DFT results

## scheelite-type yttrium vanadate, external pressure of 6 GPa
hybrid DFT (HSE06) results
V/N: 11 Å3/atom
experimental value: YVO4 (I41/amd) at ambient pressure: volume 13.28 Å³/atom (diffraction)

## Ti2GaN MAX phase, +1.6% [1-100] uniaxial strain, lateral dimensions fixed
AM05 results
DOS near EF (about ±0.2 eV): 0.427 states/eV per atom

## Pb6 S1 Te5 [#12]
hybrid DFT (HSE06) results
calculated band gap: 1.0 eV

## Au2AlAsSe4 [I-4]
mBJ results
average electron effective mass: 0.52 m_e

## brownmillerite barium indium oxide, +1% equibiaxial strain in (001)
HLE17 results
remark: doubtful
mh* (harmonic average over directions): 0.997 m_e

## Cu2 Mg1 S1 Se3 Si1 [#1], P1 configuration, 67% heteroatomic pairs
hybrid DFT (HSE06) results
mass per unit volume: 4.343 g/cm^3
average nearest-neighbor distance: 2.286 Å

## Br5 Cl1 Cr1 Cs2 [#107]
DFT (PBEsol) results
magnetization M: 0.2 μB per atom

## Pt5Cu intermetallic [#189], +5.4% shear deformation between [0001] and [1-100]
MGGAC results
DOS near EF (about ±0.2 eV): 1.549 states/eV per atom

## C4 F2 In1 O2 [#2]
rev-vdW-DF2 results
cell parameter a: 3.465 Å
length of lattice vector b: 6.963 Å
c: 10.23 Å
mass per unit volume: 3.302 g/cm^3
average nearest-neighbor distance: 1.470 Å

## Y3Cu4Ge4 (yttrium copper germanide) [#71], under uniaxial strain of -1.5% in the [001] direction
DFT (r2SCAN) results
cell parameter a: 4.197 Å
length of lattice vector b: 6.647 Å
c: 13.67 Å
mass per unit volume: 7.067 g/cm^3
average nearest-neighbor distance: 2.601 Å
distance from copper to the closest atom in its first coordination shell: 2.449 Å

## CaAl2Sb (calcium aluminum antimonide) [#123], in the CaIn2Sb lattice
DFT (PBEsol) results
calculated band gap: 0.0 eV

## CoCuAuNi2 intermetallic [#99], +1.6% equibiaxial strain in (001)
DFT (LDA) results
DOS near EF (about ±0.2 eV): 0.993 states/eV per atom
spin polarization ratio near the Fermi energy: -56.56 %
largest single-site spin moment (m_max): 1.708 μ_B

## Y3TaS7 (yttrium tantalum sulfide) [#63]
DFT (r2SCAN) results
remark: doubtful
average electron effective mass: 0.43 m_e

## CoNi4 intermetallic [#87], +1.5% shear deformation between [110] and [001]
EAM (force field) results
total energy per atom referenced to zero strain: 0.923 meV atom⁻¹
shearing stress: 1.800 GPa

## InAlBi2 intermetallic [#31]
DFT (PBEsol) results
E − E(I-42d ordering): 3.807 meV atom⁻¹

## MoCo4Al5 intermetallic [#123], -3% equibiaxial strain in (100)
DFT (r2SCAN) results
c: 14.65 Å
mass per unit volume: 6.631 g/cm^3
average nearest-neighbor distance: 2.448 Å
distance from molybdenum to the closest atom in its first coordination shell: 2.720 Å
distance from Mo to its farthest first-shell neighbor: 2.918 Å
out-of-plane strain ε⊥ for the (100) orientation: 3.561 %

## NbV2P (niobium vanadium phosphide) [#63], -1% equibiaxial strain in (001)
DFT (r2SCAN) results
distance from V to its farthest first-shell neighbor: 2.943 Å
out-of-plane strain ε⊥ for the (001) orientation: 0.812 %

## TiCo3 intermetallic [#225]
AM05+SOC results
DOS near EF (about ±0.2 eV): 2.356 states/eV per atom
largest single-site spin moment (m_max): 1.601 μ_B
max. abs. orbital moment on a single atom: 0.129 μ_B

## As1 Se2 [#12]
HSE06+D3(BJ) results
calculated min. direct gap: 1.621 eV

## Hf3Pt intermetallic [#223]
SOGGA results
remark: without LO-TO splitting
top zone-centre optical mode: 210 1/cm

## ZrVSe4 (zirconium vanadium selenide) [#10]
SCAN results
magnetization M: 0.2 μB per atom

## Mg2Ga2S5 (magnesium gallium sulfide) [#164], +2% equibiaxial strain in (0001)
HSE06+D3 results
out-of-plane strain ε⊥ for the (0001) orientation: -0.830 %

## Fe2P (diiron phosphide) [#140]
MACE-MPA-0 (machine-learned potential) results
E_form: -0.2 eV/atom
experimental value: Fe2P (P-62m): formation enthalpy -160.3 kJ/mol (298 K, relative to white phosphorus)

## Cl3 Si1 [#148]
rev-vdW-DF2 results
remark: doubtful: two programs disagree under rev-vdW-DF2
average electron effective mass: 1.48 m_e